First-principles data

compound, symmetry, case, method, remark, result, experiment
Ti2PtPdGa2, "P-6m2, No. 187", at p = 4 GPa, HSE06, -, lowest optical-branch frequency at the BZ center (negative for an imaginary mode) 75.75 cm^-1, -
ordered GaP0.5Sb0.5, "I-42d, No. 122", -, LDA, -, ΔH_f -0.26 eV atom⁻¹, -
2-MnP4, P-1, +2% biaxial strain in the (010) plane, LDA, -, cell volume per atom 14.4 Å^3/atom, unstrained MnP4 (P-1): volume = 14.61 Å³/atom (diffraction)
KRhSe2, "R3m, No. 160", "biaxial ε_∥ = -1.5%, (0001) plane", PET-OMAD-S (machine-learned potential), without LO-TO splitting, ω_max(Γ) 242 cm^-1, -